| Compound | Symmetry | Case | Functional | Remark | Highest zone-center phonon frequency [cm-1] | lab value |
|---|---|---|---|---|---|---|
| SSeTe2Zn4 | Pmm2 | - | MACE-MPA-0 (machine-learned potential) | without LO-TO splitting | 260 | - |
| LiCaF3 | Pm-3m | - | DFT-LDA | without LO-TO splitting | 633 | - |
| C2HfNb | P4/mmm | - | r2SCAN meta-GGA | without LO-TO splitting | 623 | - |
| Sr3In3Si2TaO14 | P321 | - | DFT (PBEsol) | without LO-TO splitting | 945 | - |
| CoFe2Ni | R-3m | - | SevenNet-0 (machine-learned potential) | without LO-TO splitting | 300 | - |
| zinc-blende tin monocarbide | - | - | DFT (PBEsol) | without LO-TO splitting | 556 | - |
| titanium(IV) fluoride | I4/mmm | - | PBE+D3(BJ) | doubtful; without LO-TO splitting | 678 | - |
| ordered Mg0.25Zn0.75O | P3m1 | - | AM05 | without LO-TO splitting | 595 | - |
| rock-salt caesium iodide | - | +3% equibiaxial strain in (111), other strain components zero | DFT (PBEsol) | without LO-TO splitting | 53 | unstrained CsI (Pm-3m): highest zone-centre phonon = 63.7 cm⁻¹ (give or take 1.7) |
| Ga3PSb2 | Imm2 | -3.6% biaxial strain in the (010) plane | DFT (PBEsol) | without LO-TO splitting | 360 | - |
| Ca4MnS5 | P-6m2 | - | SevenNet-l3i5 (machine-learned potential) | without LO-TO splitting | 354 | - |
| Al2F6KMo | Fm-3m | - | MACE-MPA-0 (machine-learned potential) | without LO-TO splitting | 514 | - |
| hcp metallic silver | P6_3/mmc | - | CHGNet 0.3.0 (machine-learned potential) | without LO-TO splitting | 122 | - |
| eitelite C2MgNa2O6 | - | - | r2SCAN meta-GGA | without LO-TO splitting | 1451 | - |
| VN | Fm-3m | - | DFT (PBEsol) | without LO-TO splitting | 394 | - |
| B2NP | R3m | +3% equibiaxial strain in (0001), other strain components zero | GFN1-xTB (tight binding) | without LO-TO splitting | 918 | - |